Simulation summary

Crystal; Space group; Case; Functional; Calculated widest gap near the Fermi level [eV]; Calculated gap between filled and empty levels [eV]; expt.
AgInTe2; I-42d; Be substituting for In, 1 in 8; PBEsol; 0.263; 0.000; undoped AgInTe2 (I-42d): band gap = 1.04 eV